Formula, Space group, Case, Method, Result, experimental value
cubic CoNbPb, F-43m, in the NbIrPb lattice, DD-PBE0, theoretical smallest direct gap 1.294 eV; largest spin moment on one atom 0.000 μB, -
triclinic AuKO₈Se₂, P-1, -, DFT-HSE06, theoretical smallest direct gap 3.900 eV, -
orthorhombic AsGeMgP, I2₁2₁2₁, in the MgSnPAs lattice, GLLB-SC, theoretical smallest direct gap 1.480 eV, -
WZ AsIn, -, +1.6% axial strain along [0001] at fixed cross-section, SCAN0, theoretical smallest direct gap 1.165 eV, "AsIn (wurtzite, P63mc): band gap = 0.44 eV (nanostructure, 300 K, polarized photocurrent spectroscopy)"
trigonal GaInSeTe, P3m1, -, r2SCAN+D3(BJ), theoretical smallest direct gap 0.528 eV, -
W2SeS2Te, Cm, "+1% uniaxial strain along [001], other dimensions held", r2SCAN+rVV10, theoretical smallest direct gap 0.663 eV, -
monoclinic AlGa₃PSb₃, Cm, +1% biaxial strain parallel to (010), DFT-r2SCAN, theoretical smallest direct gap 0.333 eV, -
orthorhombic PbSe₂Te₂Zn₃, Amm2, -, evGW0@r2SCAN, theoretical smallest direct gap 2.091 eV, -